Simulation summary

1. Ca2Co2NSi (space group Immm, orthorhombic): GGA-PBEsol E_form -0.70 eV atom⁻¹
2. Si2Sn3 (space group R3m, rhombohedral), uniaxial strain ∥ [11-20]: +1.6%, transverse dimensions constant: N12 calculated electronic band gap 0.00 eV
3. GaHSiSr (space group P3m1, trigonal), ε_biax = +2.4% in the (10-10) plane: r2SCAN meta-GGA volume per atom 19.5 Å³ per atom [experimental value: unstrained GaHSiSr (P3m1): volume 19.00 Å³/atom (diffraction)]
4. Ca2O4Pt (space group Cmmm, orthorhombic), at 6 GPa: r2SCAN meta-GGA (remark: doubtful) reciprocal of the direction-averaged inverse hole effective mass 1.678 m₀
5. Cu8V (space group I4/mmm, tetragonal), cell parameters taken from VRh8: r2SCAN meta-GGA calculated electronic band gap 0.00 eV
6. Cr7Sn (space group I4/mmm): GGA-PBEsol (remark: doubtful) volume per atom 12.4 Å³ per atom
7. Li2SnF6 (space group P321), +2% biaxial strain in the (10-10) plane, other dimensions held: GW (G₀W₀@PBEsol) calculated minimum direct energy gap 9.615 eV
8. YMn2PbSi (space group I4mm), on the lattice of YMn2GeSi: GGA-PBEsol N(E) within ~0.2 eV of E_F 0.502 states/eV per atom, spin polarisation of the electronic states near the Fermi level -5.90 %, largest atomic spin magnetic moment 1.792 μB, E_MCA (positive: easy axis, negative: easy plane) 0.304 meV/atom, K_u 3.123 MJ/m³, m_L (most magnetic element) 0.025 μB
9. Au2PdY4Zn (space group R-3m, rhombohedral), cell parameters taken from Y4PdCu2Zn: WC N(E) within ~0.2 eV of E_F 0.601 states/eV per atom
10. Si2Y (space group Cmcm, orthorhombic): HSE06 hybrid DFT N(E) within ~0.2 eV of E_F 0.338 states/eV per atom
11. Sb4Sc5Te (space group I4/m, tetragonal): DFT-LDA N(E) within ~0.2 eV of E_F 0.298 states/eV per atom
12. AuAl3In2Se8 (space group P-4): GGA-PBEsol imaginary part of the refractive index at 193 nm 2.240